Relaxed structures from a DFT study of Mn on Ti's site in TiO2 (I41/amd)

They can include metastable forms and reference structures, such as a clean host or a free molecule. Learned potentials proposed many of the starting structures, and made any amorphous part.

A periodic cell (MnO96Ti47, charge +1, atomic moments summing to 2 μB), relaxed in r2SCAN with forces of up to 0.16 eV/Å left:
144
Lattice="0 -7.5551 9.58 0 7.5551 9.58 -11.3326 -7.5551 0" pbc="T T T"
O -3.773 -2.833 0.789
Ti -7.53 -4.721 1.156
Ti -0.003 -0.948 1.229
O -5.671 -4.719 1.584
O -1.887 -0.931 1.605
O -7.592 -4.722 3.133
O -11.33 -8.516 3.196
O -3.788 -4.724 3.18
O -3.777 -0.953 3.182
Ti -9.438 -8.502 3.594
Ti -9.448 -4.723 3.599
Ti -5.676 -4.721 3.58
Ti -1.893 -0.943 3.598
O -9.451 -6.606 3.993
O -5.679 -6.606 3.988
O -5.68 -2.837 3.988
O -1.888 -2.834 4.001
O -1.868 0.947 3.993
O -9.451 -8.5 5.58
O -9.473 -4.723 5.562
O -5.68 -4.722 5.566
O -1.895 -4.722 5.581
O -5.669 -0.944 5.572
O -1.89 -0.944 5.582
O -1.86 2.834 5.556
Ti -9.444 -10.392 5.99
Ti -9.45 -6.617 5.99
Ti -5.672 -6.61 5.981
Ti -9.45 -2.829 5.989
Ti -5.672 -2.835 5.98
Ti -1.892 -2.836 5.988
Ti -1.882 0.945 5.984
O -7.564 -6.602 6.392
O -3.78 -6.609 6.39
O -7.564 -2.837 6.392
O -3.781 -2.83 6.391
O -0.002 -2.848 6.416
O 0.001 0.938 6.409
O -3.77 0.956 6.39
O 0 4.733 6.408
O -9.445 -10.401 7.978
O -9.449 -6.624 7.979
O -5.669 -6.615 7.97
O -1.886 -6.601 7.98
O -1.886 -2.851 7.982
O -9.45 -2.826 7.979
O -5.669 -2.834 7.97
O -5.663 0.938 7.968
O -1.882 0.934 7.979
O -1.882 4.725 7.978
Ti -7.554 -10.381 8.372
Ti -7.557 -6.608 8.38
Ti -3.782 -6.615 8.377
Ti -0.001 -6.603 8.387
Ti -7.558 -2.834 8.381
Ti -3.783 -2.828 8.377
Ti -0.005 -2.842 8.389
Ti -7.552 0.939 8.371
Ti -3.776 0.945 8.378
Ti -0.002 0.938 8.398
Ti -0.002 4.728 8.397
O -11.328 -8.535 8.831
O -7.549 -8.499 8.786
O -3.774 -8.501 8.784
O -11.326 -4.723 8.802
O -7.552 -4.722 8.789
O -3.784 -4.722 8.776
O -11.329 -0.911 8.831
O -7.55 -0.945 8.785
O -3.773 -0.944 8.784
O -3.77 2.832 8.786
O -11.316 -12.279 8.876
O -7.576 -10.391 10.367
O -7.564 -6.611 10.371
O -3.767 -6.611 10.367
O -0.014 -6.546 10.442
O -0.014 -2.899 10.441
O -7.564 -2.83 10.372
O -3.767 -2.833 10.367
O -7.575 0.949 10.365
O -3.774 0.944 10.369
O -0.001 0.934 10.386
O -0.001 4.731 10.386
Ti -3.76 -4.723 10.745
Mn -11.306 -12.28 10.774
Ti -7.553 -8.496 10.773
Ti -3.776 -8.503 10.771
Ti -11.324 -4.724 10.789
Ti -7.546 -4.722 10.776
Ti -7.553 -0.946 10.773
Ti -3.775 -0.944 10.772
Ti -0.001 -0.946 10.807
Ti -3.765 2.832 10.772
O -9.504 -12.274 11.097
O -1.821 -4.721 11.117
O -9.447 -8.517 11.182
O -5.666 -8.5 11.174
O -9.437 -4.719 11.186
O -5.647 -4.72 11.167
O -1.887 -0.952 11.186
O -9.447 -0.919 11.182
O -5.666 -0.939 11.174
O -1.884 2.834 11.187
O -11.318 -12.279 12.67
O -3.735 -4.724 12.724
O -11.331 -8.489 12.775
O -7.553 -8.496 12.761
O -11.328 -4.725 12.771
O -7.536 -4.725 12.761
O -7.554 -0.951 12.76
O -3.777 -0.943 12.762
Ti -9.438 -8.497 13.174
Ti -5.665 -8.499 13.167
Ti -9.434 -4.721 13.171
Ti -5.647 -4.721 13.157
Ti -1.872 -4.72 13.151
Ti -5.665 -0.944 13.167
Ti -1.893 -0.944 13.177
Ti -1.89 2.833 13.173
O -9.45 -10.392 13.574
O -9.433 -6.61 13.579
O -5.644 -6.608 13.568
O -9.433 -2.833 13.579
O -5.646 -2.836 13.569
O -1.868 -2.838 13.571
O -1.888 0.944 13.581
O -5.66 -4.722 15.146
O -9.45 -8.499 15.161
O -9.444 -4.722 15.159
O -5.669 -0.944 15.152
O -1.889 -0.944 15.161
Ti -9.442 -6.608 15.568
Ti -5.659 -6.609 15.559
Ti -5.66 -2.836 15.559
Ti -1.882 -2.835 15.564
Ti -1.891 0.946 15.569
O -7.554 -6.61 15.969
O -7.555 -2.828 15.968
O -3.77 -2.839 15.969
O 0 0.964 15.996
O -5.664 -2.833 17.549
O -9.446 -6.603 17.559
Ti -3.777 -2.834 17.958
O -7.535 -4.722 18.351

A periodic cell (MnO96Ti47, charge -1, atomic moments summing to 3.9 μB), relaxed in r2SCAN:
144
Lattice="0 -7.5551 9.58 0 7.5551 9.58 -11.3326 -7.5551 0" pbc="T T T"
O -3.782 -2.835 0.785
Ti -11.33 -8.496 1.196
Ti -7.559 -4.723 1.198
O -5.646 -4.719 1.617
O -1.896 -0.964 1.61
O -11.331 -8.513 3.193
O -7.533 -4.726 3.205
O -3.764 -4.726 3.193
O -3.777 -0.947 3.189
Ti -9.437 -4.721 3.546
Ti -9.444 -8.502 3.593
Ti -5.655 -4.722 3.593
Ti -5.665 -0.944 3.594
Ti -1.885 -0.948 3.594
O -9.442 -6.613 3.987
O -5.654 -6.613 4.002
O -5.655 -2.832 4.002
O -1.883 -2.836 4.008
O -1.883 0.942 3.986
O -9.451 -8.497 5.584
O -9.458 -4.721 5.564
O -5.658 -4.722 5.588
O -1.89 -4.722 5.591
O -5.671 -0.944 5.584
O -1.888 -0.942 5.583
O -1.884 2.833 5.564
Ti -9.454 -10.386 5.997
Ti -9.447 -6.602 5.974
Ti -5.664 -6.611 5.989
Ti -9.446 -2.842 5.974
Ti -5.663 -2.834 5.989
Ti -1.882 -2.832 5.998
Ti -1.89 0.953 5.973
O -7.556 -6.602 6.386
O -3.777 -6.612 6.397
O -7.555 -2.836 6.386
O -3.776 -2.826 6.395
O -0.001 -2.84 6.407
O -3.782 0.953 6.386
O -0.003 0.953 6.379
O -0.002 4.718 6.379
O -9.444 -10.394 7.986
O -9.444 -6.606 7.964
O -5.671 -6.617 7.973
O -1.891 -6.611 7.986
O -9.444 -2.845 7.964
O -5.67 -2.832 7.973
O -1.891 -2.838 7.986
O -5.666 0.938 7.973
O -1.893 0.951 7.963
O -1.892 4.711 7.963
Ti -7.558 -10.389 8.385
Ti -7.562 -6.609 8.376
Ti -3.78 -6.61 8.384
Ti -0.003 -6.616 8.429
Ti -7.561 -2.834 8.376
Ti -3.779 -2.833 8.384
Ti -0.001 -2.828 8.43
Ti -7.558 0.945 8.384
Ti -3.777 0.946 8.376
Ti -0.003 0.949 8.374
Ti -0.003 4.718 8.373
O -7.557 -8.497 8.785
O -3.772 -8.504 8.785
O -11.33 -4.722 8.772
O -7.553 -4.723 8.786
O -3.787 -4.722 8.78
O -11.329 -0.961 8.766
O -7.558 -0.949 8.785
O -3.771 -0.941 8.785
O 0 -0.928 8.767
O -3.776 2.833 8.786
O -11.33 -12.278 8.868
O -7.539 -10.379 10.366
O -0.003 -6.671 10.371
O -7.556 -6.609 10.365
O -3.799 -6.62 10.366
O -7.556 -2.836 10.364
O -3.799 -2.824 10.366
O -0.002 -2.773 10.372
O -7.538 0.934 10.365
O -3.782 0.947 10.365
O -0.003 0.959 10.351
O -0.004 4.707 10.351
Mn -11.328 -12.278 10.777
Ti -11.33 -8.505 10.776
Ti -7.552 -8.497 10.777
Ti -3.775 -8.504 10.777
Ti -11.331 -4.723 10.769
Ti -7.553 -4.723 10.779
Ti -3.769 -4.723 10.777
Ti -7.552 -0.949 10.777
Ti -3.775 -0.943 10.777
Ti -3.775 2.832 10.78
O -9.382 -12.275 11.183
O -9.434 -8.475 11.191
O -5.665 -8.497 11.189
O -9.444 -4.719 11.189
O -5.684 -4.72 11.196
O -1.947 -4.719 11.181
O -9.434 -0.964 11.191
O -5.665 -0.943 11.189
O -1.896 -0.921 11.191
O -1.886 2.836 11.19
O -11.331 -12.278 12.688
O -11.331 -8.491 12.774
O -7.551 -8.503 12.769
O -11.331 -4.725 12.766
O -7.565 -4.725 12.772
O -3.796 -4.723 12.784
O -7.551 -0.946 12.769
O -3.778 -0.948 12.769
Ti -1.894 -4.722 13.124
Ti -9.444 -8.495 13.174
Ti -9.447 -4.722 13.179
Ti -5.675 -4.721 13.173
Ti -5.665 -0.944 13.174
Ti -1.886 -0.941 13.174
Ti -1.883 2.834 13.179
O -9.441 -10.386 13.567
O -9.442 -6.608 13.588
O -5.67 -6.612 13.581
O -9.442 -2.836 13.587
O -5.671 -2.832 13.581
O -1.885 -2.831 13.567
O -1.883 0.947 13.588
O -9.453 -8.501 15.163
O -9.451 -4.721 15.17
O -5.683 -4.722 15.167
O -5.671 -0.944 15.165
O -1.89 -0.946 15.164
Ti -9.454 -6.613 15.577
Ti -5.673 -6.611 15.568
Ti -5.673 -2.834 15.568
Ti -1.889 -2.842 15.553
Ti -1.882 0.942 15.578
O -7.561 -6.613 15.975
O -7.561 -2.827 15.977
O -3.782 -2.837 15.966
O -0.003 0.957 15.987
O -9.444 -6.611 17.566
O -5.665 -2.832 17.553
Ti -3.777 -2.834 17.956
O -7.542 -4.723 18.361

A periodic cell (MnO96Ti47, atomic moments summing to 2.9 μB), relaxed in r2SCAN:
144
Lattice="0 -7.5551 9.58 0 7.5551 9.58 -11.3326 -7.5551 0" pbc="T T T"
O -3.78 -2.835 0.787
Ti -11.33 -8.481 1.219
Ti -7.577 -4.723 1.17
O -5.674 -4.721 1.595
O -1.89 -0.948 1.609
O -11.33 -8.512 3.194
O -7.578 -4.724 3.156
O -3.785 -4.724 3.184
O -3.776 -0.952 3.186
Ti -9.438 -8.502 3.595
Ti -9.45 -4.723 3.559
Ti -5.676 -4.721 3.575
Ti -1.89 -0.945 3.595
O -9.45 -6.61 3.989
O -5.674 -6.608 3.991
O -5.675 -2.836 3.991
O -1.886 -2.836 4.005
O -1.874 0.945 3.991
O -9.453 -8.5 5.583
O -9.476 -4.723 5.554
O -5.675 -4.722 5.57
O -1.894 -4.722 5.585
O -5.67 -0.945 5.576
O -1.887 -0.944 5.584
O -1.865 2.834 5.555
Ti -9.45 -10.391 5.995
Ti -9.453 -6.609 5.981
Ti -5.67 -6.609 5.982
Ti -9.453 -2.838 5.981
Ti -5.671 -2.837 5.981
Ti -1.887 -2.836 5.995
Ti -1.883 0.947 5.981
O -7.563 -6.601 6.388
O -3.779 -6.611 6.391
O -7.564 -2.841 6.388
O -3.78 -2.83 6.391
O -0.004 -2.849 6.422
O -0.002 0.94 6.401
O -3.773 0.954 6.388
O -0.002 4.729 6.401
O -9.447 -10.399 7.984
O -9.449 -6.616 7.975
O -5.671 -6.614 7.969
O -1.888 -6.606 7.984
O -9.45 -2.833 7.975
O -5.671 -2.834 7.968
O -1.889 -2.844 7.985
O -5.664 0.94 7.969
O -1.886 0.939 7.975
O -1.886 4.721 7.975
Ti -7.557 -10.383 8.378
Ti -7.56 -6.609 8.378
Ti -3.781 -6.615 8.378
Ti -0.001 -6.605 8.416
Ti -7.561 -2.835 8.378
Ti -3.784 -2.828 8.378
Ti -0.004 -2.839 8.416
Ti -7.555 0.939 8.377
Ti -3.777 0.946 8.378
Ti -0.003 0.94 8.398
Ti -0.003 4.726 8.398
O -7.554 -8.497 8.783
O -3.774 -8.503 8.783
O -11.331 -4.723 8.794
O -7.555 -4.723 8.787
O -3.785 -4.722 8.777
O 0.001 -0.966 8.815
O -7.555 -0.949 8.783
O -3.774 -0.942 8.784
O -3.774 2.832 8.787
O 0.001 6.63 8.815
O -11.331 -12.278 8.877
O -11.331 -14.141 10.422
O -7.554 -10.384 10.363
O -7.556 -6.61 10.367
O -3.784 -6.616 10.363
O 0 -2.86 10.424
O -7.555 -2.835 10.367
O -3.783 -2.83 10.363
O -7.552 0.939 10.362
O -3.78 0.944 10.367
O -0.001 0.939 10.376
O -0.001 4.726 10.376
Mn -11.329 -12.278 10.776
Ti -11.329 -8.521 10.8
Ti -7.552 -8.498 10.774
Ti -3.774 -8.503 10.774
Ti -11.329 -4.723 10.782
Ti -7.544 -4.723 10.778
Ti -3.75 -4.724 10.751
Ti -7.552 -0.947 10.775
Ti -3.774 -0.945 10.775
Ti -3.782 2.831 10.777
O -9.469 -12.278 11.131
O -1.859 -4.722 11.131
O -9.438 -8.492 11.189
O -5.664 -8.499 11.181
O -9.439 -4.72 11.189
O -5.655 -4.721 11.176
O -9.438 -0.95 11.19
O -5.664 -0.944 11.182
O -1.891 -0.938 11.19
O -1.89 2.834 11.189
O -11.33 -12.278 12.675
O -3.75 -4.723 12.737
O -11.331 -8.491 12.774
O -7.551 -8.497 12.766
O -11.33 -4.724 12.77
O -7.544 -4.725 12.765
O -7.551 -0.95 12.766
O -3.777 -0.943 12.766
Ti -1.88 -4.72 13.139
Ti -9.438 -8.498 13.175
Ti -5.664 -8.499 13.169
Ti -9.439 -4.722 13.173
Ti -5.655 -4.722 13.157
Ti -5.664 -0.944 13.169
Ti -1.891 -0.941 13.176
Ti -1.891 2.833 13.173
O -9.45 -10.39 13.57
O -9.439 -6.609 13.585
O -5.649 -6.609 13.571
O -9.439 -2.836 13.584
O -5.651 -2.836 13.572
O -1.875 -2.835 13.569
O -1.886 0.946 13.585
O -9.453 -8.501 15.164
O -9.447 -4.722 15.165
O -5.666 -4.722 15.151
O -5.67 -0.944 15.157
O -1.887 -0.945 15.163
Ti -9.449 -6.61 15.574
Ti -5.665 -6.609 15.562
Ti -5.666 -2.836 15.562
Ti -1.883 -2.837 15.561
Ti -1.886 0.945 15.576
O -7.557 -6.612 15.971
O -7.559 -2.829 15.971
O -3.774 -2.84 15.968
O -0.001 0.964 16.001
O -5.665 -2.835 17.549
O -9.446 -6.605 17.564
Ti -3.778 -2.835 17.958
O -7.545 -4.723 18.357

A periodic cell (MnO96Ti47, charge +2, atomic moments summing to 2.9 μB), relaxed in r2SCAN:
144
Lattice="0 -7.5551 9.58 0 7.5551 9.58 -11.3326 -7.5551 0" pbc="T T T"
O -3.762 -2.832 0.789
Ti -7.524 -4.724 1.145
O -5.661 -4.72 1.59
O -1.882 -0.912 1.598
O -11.329 -8.539 3.195
O -7.555 -4.722 3.161
O -3.772 -4.724 3.18
O -3.768 -0.94 3.185
Ti -9.439 -8.507 3.592
Ti -9.348 -4.725 3.606
Ti -5.632 -4.722 3.589
Ti -5.662 -0.944 3.59
Ti -1.886 -0.949 3.595
O -9.502 -6.6 3.973
O -5.667 -6.608 3.99
O -5.665 -2.835 3.99
O -1.888 -2.835 4.003
O -1.822 0.956 3.975
O -9.447 -8.494 5.577
O -9.436 -4.722 5.563
O -5.661 -4.722 5.571
O -1.89 -4.722 5.582
O -5.665 -0.944 5.573
O -1.886 -0.937 5.577
O -1.901 2.834 5.562
Ti -9.436 -10.394 5.99
Ti -9.447 -6.621 5.996
Ti -5.669 -6.612 5.984
Ti -9.45 -2.832 5.993
Ti -5.671 -2.833 5.98
Ti -1.893 -2.834 5.989
Ti -5.658 0.943 5.98
Ti -1.879 0.941 5.995
O -7.562 -6.604 6.387
O -3.775 -6.617 6.389
O -11.331 -2.842 6.411
O -7.563 -2.838 6.387
O -3.777 -2.825 6.39
O 0 -2.847 6.417
O -3.768 0.95 6.388
O -0.001 0.956 6.41
O -9.442 -10.406 7.981
O -9.45 -6.634 7.977
O -5.671 -6.616 7.968
O -1.888 -6.595 7.982
O -1.888 -2.853 7.983
O -9.451 -2.816 7.978
O -5.672 -2.831 7.968
O -5.66 0.94 7.968
O -1.88 0.925 7.978
O -1.881 4.739 7.976
Ti -11.326 -14.132 8.38
Ti -7.554 -10.379 8.369
Ti -7.551 -6.613 8.379
Ti -3.775 -6.621 8.365
Ti -0.004 -2.864 8.383
Ti -7.556 -2.83 8.379
Ti -3.785 -2.821 8.366
Ti -7.549 0.935 8.368
Ti -3.779 0.944 8.379
Ti 0.001 0.934 8.393
Ti 0 4.735 8.393
O -11.331 -8.545 8.838
O -7.548 -8.502 8.785
O -3.78 -8.498 8.784
O -11.329 -4.722 8.802
O -7.564 -4.722 8.782
O -3.807 -4.724 8.775
O -11.331 -0.899 8.84
O -7.549 -0.943 8.784
O -3.779 -0.947 8.785
O -3.764 2.832 8.783
O -11.325 -12.278 8.892
O -7.559 -10.389 10.369
O -11.33 -6.623 10.388
O -7.565 -6.613 10.369
O -3.764 -6.61 10.37
O -11.331 -2.822 10.389
O -7.567 -2.833 10.369
O -3.763 -2.834 10.371
O -7.555 0.943 10.368
O -3.763 0.944 10.369
O 0 -6.517 10.469
O 0.001 -2.925 10.463
Ti -3.805 -4.723 10.719
Ti -11.327 -8.482 10.801
Ti -7.548 -8.499 10.773
Ti -3.775 -8.503 10.774
Ti -11.328 -4.724 10.782
Ti -7.562 -4.724 10.764
Ti -11.328 -0.966 10.802
Ti -7.547 -0.948 10.773
Ti -3.773 -0.942 10.775
Ti -3.763 2.832 10.766
Mn -11.323 -12.274 10.854
O -9.469 -12.28 11.125
O -1.855 -4.724 11.113
O -9.442 -8.524 11.179
O -5.662 -8.496 11.176
O -9.445 -4.721 11.185
O -5.666 -4.72 11.168
O -1.882 -0.969 11.179
O -9.443 -0.914 11.178
O -5.662 -0.947 11.177
O -1.881 2.834 11.185
O -11.33 -12.274 12.644
O -3.769 -4.723 12.739
O -11.327 -8.466 12.774
O -7.554 -8.507 12.766
O -11.328 -4.723 12.769
O -7.552 -4.723 12.759
O -7.555 -0.941 12.765
O -3.768 -0.949 12.766
Ti -9.437 -8.493 13.174
Ti -9.443 -4.721 13.176
Ti -5.694 -4.721 13.169
Ti -1.98 -4.718 13.189
Ti -5.662 -0.944 13.17
Ti -1.885 -0.935 13.173
Ti -1.881 2.835 13.175
O -9.5 -10.4 13.556
O -9.435 -6.61 13.583
O -5.658 -6.608 13.569
O -9.435 -2.835 13.581
O -5.658 -2.836 13.569
O -1.825 -2.845 13.552
O -1.886 0.946 13.582
O -9.446 -8.506 15.157
O -9.441 -4.722 15.163
O -5.669 -4.722 15.15
O -1.883 -0.951 15.156
O -5.666 -0.944 15.154
Ti -9.434 -6.612 15.567
Ti -5.66 -2.832 15.561
Ti -1.881 -2.825 15.576
Ti -1.891 0.948 15.568
O -11.33 -6.592 15.999
O -7.553 -6.616 15.969
O -7.554 -2.825 15.969
O -3.769 -2.835 15.967
O -5.66 -2.833 17.548
O -9.442 -6.599 17.564
Ti -3.783 -2.831 17.959
O -7.528 -4.723 18.355

A periodic cell (MnO48Ti23, charge +3, net moment 2 μB), relaxed in HSE06 with forces of up to 0.14 eV/Å left:
72
Lattice="0 0 9.58 -7.5551 7.5551 0 -9.4438 -1.8888 4.79" pbc="T T T"
Ti -3.8 2.841 1.121
Ti -7.536 6.449 1.231
O -5.672 2.836 1.585
O -9.423 6.659 1.604
O -3.8 2.833 3.146
O -7.56 2.789 3.163
O -7.556 6.495 3.19
O -11.308 6.588 3.158
Ti -9.483 2.844 3.495
Ti -9.429 6.637 3.549
Ti -5.638 -0.967 3.584
Ti -5.728 2.837 3.59
O -5.626 0.937 3.994
O -1.81 0.958 3.982
O -13.219 4.716 3.996
O -5.649 4.712 4.007
O -9.458 4.648 4.093
O -9.451 0.965 4.197
O -5.643 -0.959 5.554
O -13.233 2.834 5.556
O -5.718 2.82 5.556
O -9.439 6.667 5.564
O -9.421 -0.884 5.84
Ti -5.617 0.922 5.912
O -9.444 2.787 5.873
Mn -9.436 0.984 6.048
Ti -1.891 1.034 5.979
Ti -13.22 4.716 5.981
Ti -5.677 4.699 5.968
Ti -9.455 4.919 6.023
O -11.293 0.924 6.385
O -7.614 0.869 6.371
O -3.774 0.948 6.374
O -11.317 4.677 6.393
O -7.579 4.691 6.395
O -15.12 4.759 6.396
O -5.652 0.938 7.929
O -9.443 0.959 7.985
O -1.881 0.981 7.965
O -13.221 4.718 7.954
O -5.69 4.735 7.953
O -9.441 4.832 7.984
Ti -7.396 0.916 8.385
Ti -3.723 0.931 8.376
Ti -11.498 0.958 8.369
Ti -15.106 4.71 8.379
Ti -11.339 4.726 8.375
Ti -7.574 4.709 8.35
O -7.613 -0.944 8.782
O -11.273 2.822 8.772
O -7.615 2.818 8.761
O -3.8 2.831 8.784
O -11.341 6.614 8.788
O -7.54 6.691 8.875
O -7.501 0.93 10.334
O -3.773 0.942 10.337
O -11.393 0.958 10.34
O -11.325 4.715 10.348
O -7.566 4.681 10.348
O -15.135 4.726 10.357
Ti -7.513 -0.985 10.775
Ti -7.523 2.76 10.753
Ti -11.378 2.866 10.765
Ti -11.326 6.625 10.756
O -5.657 -0.96 11.182
O -9.437 -0.88 11.237
O -13.239 2.843 11.178
O -9.45 2.801 11.217
O -11.346 2.812 12.745
O -7.546 -0.924 12.76
Ti -9.408 -0.931 13.115
Ti -13.255 2.846 13.162

A periodic cell (MnO48Ti23, charge +2, net moment 3 μB), relaxed in HSE06:
72
Lattice="0 0 9.58 -7.5551 7.5551 0 -9.4438 -1.8888 4.79" pbc="T T T"
Ti -3.797 2.833 1.131
Ti -7.549 6.455 1.246
O -5.676 2.839 1.602
O -9.428 6.658 1.61
O -7.567 2.798 3.177
O -3.795 2.829 3.154
O -7.557 6.501 3.198
O -11.316 6.608 3.164
Ti -5.637 -0.962 3.581
Ti -9.477 2.835 3.618
Ti -5.732 2.855 3.583
Ti -9.435 6.612 3.595
O -5.648 0.945 3.999
O -1.807 0.953 3.99
O -13.206 4.719 3.997
O -9.463 4.686 4.034
O -5.65 4.719 4.009
O -9.45 0.906 4.172
O -5.666 -0.948 5.551
O -13.231 2.838 5.562
O -9.446 2.825 5.623
O -5.699 2.837 5.561
O -9.447 6.625 5.559
O -9.441 -0.881 5.858
Ti -5.666 0.932 5.912
Mn -9.457 1.049 6.018
Ti -1.912 0.963 5.965
Ti -13.213 4.721 5.984
Ti -5.654 4.709 5.982
Ti -9.45 4.757 5.999
O -11.302 0.919 6.382
O -7.594 0.911 6.385
O -3.779 0.942 6.384
O -11.335 4.737 6.407
O -15.121 4.772 6.4
O -7.554 4.76 6.414
O -5.651 0.939 7.943
O -9.449 1.049 7.941
O -1.885 0.951 7.963
O -13.225 4.708 7.961
O -5.675 4.719 7.968
O -9.437 4.757 7.965
Ti -7.4 0.94 8.369
Ti -3.721 0.931 8.369
Ti -11.492 0.956 8.386
Ti -15.109 4.724 8.379
Ti -11.336 4.727 8.375
Ti -7.562 4.726 8.353
O -7.622 -0.932 8.776
O -11.271 2.819 8.773
O -7.604 2.827 8.769
O -3.784 2.83 8.791
O -11.329 6.607 8.792
O -7.546 6.679 8.878
O -11.393 0.944 10.339
O -7.512 0.937 10.337
O -3.78 0.938 10.341
O -15.11 4.737 10.351
O -11.316 4.71 10.353
O -7.567 4.687 10.362
Ti -7.519 -0.971 10.768
Ti -11.322 2.841 10.781
Ti -7.568 2.765 10.773
Ti -11.318 6.616 10.763
O -5.658 -0.952 11.183
O -9.44 -0.901 11.231
O -9.446 2.778 11.22
O -13.221 2.851 11.193
O -7.546 -0.939 12.754
O -11.329 2.797 12.755
Ti -9.413 -0.945 13.103
Ti -13.234 2.849 13.161

A periodic cell (MnO48Ti23, charge +1, net moment 2 μB), relaxed in HSE06:
72
Lattice="0 0 9.58 -7.5551 7.5551 0 -9.4438 -1.8888 4.79" pbc="T T T"
Ti -3.779 2.838 1.18
Ti -7.556 6.635 1.235
O -5.668 2.847 1.617
O -9.449 6.623 1.624
O -3.737 2.842 3.145
O -7.55 2.794 3.183
O -11.329 6.579 3.177
O -7.559 6.581 3.19
Ti -5.671 -0.95 3.591
Ti -9.464 2.84 3.619
Ti -5.67 2.838 3.575
Ti -9.452 6.609 3.61
O -5.566 0.949 3.981
O -1.855 0.94 4.003
O -13.215 4.728 4.016
O -9.439 4.693 4.043
O -5.652 4.71 4.024
O -9.524 0.945 4.085
O -9.434 -0.912 5.624
O -5.727 -0.929 5.573
O -13.228 2.838 5.562
O -9.444 2.81 5.622
O -5.73 2.817 5.575
O -9.436 6.612 5.575
Ti -5.508 0.945 5.932
Ti -1.821 0.941 5.974
Mn -9.516 0.952 5.96
Ti -13.225 4.713 5.993
Ti -9.444 4.711 6.015
Ti -5.676 4.709 6.004
O -7.618 0.95 6.143
O -11.311 0.946 6.353
O -3.748 0.953 6.383
O -15.112 4.724 6.421
O -11.339 4.747 6.411
O -7.558 4.731 6.426
O -9.395 0.946 7.847
O -5.728 0.941 7.885
O -1.904 0.93 7.97
O -13.224 4.702 7.971
O -9.444 4.736 7.979
O -5.669 4.734 7.973
Ti -3.771 0.937 8.404
Ti -11.318 0.952 8.355
Ti -15.107 4.709 8.385
Ti -11.34 4.718 8.385
Ti -7.557 4.732 8.401
Ti -7.552 0.943 8.473
O -7.556 -0.954 8.803
O -11.3 2.827 8.792
O -7.556 2.848 8.804
O -3.798 2.827 8.793
O -11.356 6.613 8.802
O -7.551 6.639 8.84
O -11.304 0.94 10.33
O -7.562 0.945 10.338
O -3.8 0.942 10.348
O -15.12 4.716 10.375
O -11.34 4.715 10.36
O -7.57 4.73 10.38
Ti -7.54 -0.983 10.793
Ti -11.333 2.823 10.774
Ti -7.568 2.874 10.794
Ti -11.322 6.596 10.784
O -9.438 -0.927 11.224
O -5.674 -0.944 11.202
O -13.224 2.807 11.192
O -9.445 2.828 11.22
O -7.562 -0.915 12.766
O -11.337 2.835 12.754
Ti -9.455 -0.943 13.216
Ti -13.223 2.84 13.168

A periodic cell (MnO48Ti23, net moment 3 μB), relaxed in HSE06:
72
Lattice="0 0 9.58 -7.5551 7.5551 0 -9.4438 -1.8888 4.79" pbc="T T T"
Ti -3.75 2.826 1.171
Ti -7.559 6.636 1.223
O -5.666 2.838 1.61
O -9.451 6.614 1.626
O -3.749 2.829 3.142
O -7.547 2.818 3.179
O -11.332 6.59 3.176
O -7.559 6.587 3.187
Ti -5.67 -0.946 3.591
Ti -9.446 2.828 3.622
Ti -5.667 2.841 3.576
Ti -9.452 6.609 3.61
O -5.641 0.949 3.998
O -1.877 0.937 4.005
O -13.215 4.721 4.007
O -9.44 4.693 4.043
O -5.648 4.721 4.008
O -9.44 0.944 4.095
O -9.449 -0.924 5.624
O -5.673 -0.947 5.561
O -13.227 2.834 5.562
O -9.445 2.811 5.626
O -5.669 2.839 5.56
O -9.446 6.609 5.575
Mn -9.442 0.944 5.987
Ti -5.69 0.948 5.962
Ti -1.891 0.938 5.987
Ti -13.219 4.72 5.987
Ti -9.437 4.694 6.014
Ti -5.665 4.72 5.988
O -11.311 0.946 6.351
O -7.577 0.951 6.351
O -3.78 0.951 6.401
O -15.109 4.728 6.415
O -11.334 4.728 6.414
O -7.55 4.734 6.417
O -9.443 0.94 7.876
O -5.693 0.937 7.934
O -1.896 0.945 7.97
O -13.22 4.713 7.967
O -9.439 4.731 7.978
O -5.665 4.727 7.966
Ti -11.33 0.945 8.353
Ti -7.56 0.944 8.353
Ti -3.781 0.939 8.367
Ti -15.109 4.726 8.385
Ti -11.337 4.72 8.386
Ti -7.551 4.725 8.4
O -7.562 -0.942 8.794
O -11.312 2.828 8.795
O -7.553 2.84 8.795
O -3.788 2.828 8.787
O -11.339 6.609 8.797
O -7.548 6.638 8.832
O -11.325 0.941 10.334
O -7.578 0.947 10.332
O -3.789 0.939 10.349
O -15.12 4.728 10.36
O -11.336 4.717 10.36
O -7.564 4.723 10.365
Ti -7.562 -0.938 10.777
Ti -11.321 2.821 10.777
Ti -7.549 2.836 10.775
Ti -11.331 6.609 10.776
O -9.447 -0.923 11.223
O -5.673 -0.933 11.196
O -13.216 2.836 11.196
O -9.442 2.827 11.223
O -7.558 -0.937 12.76
O -11.328 2.811 12.76
Ti -9.445 -0.939 13.202
Ti -13.22 2.837 13.169
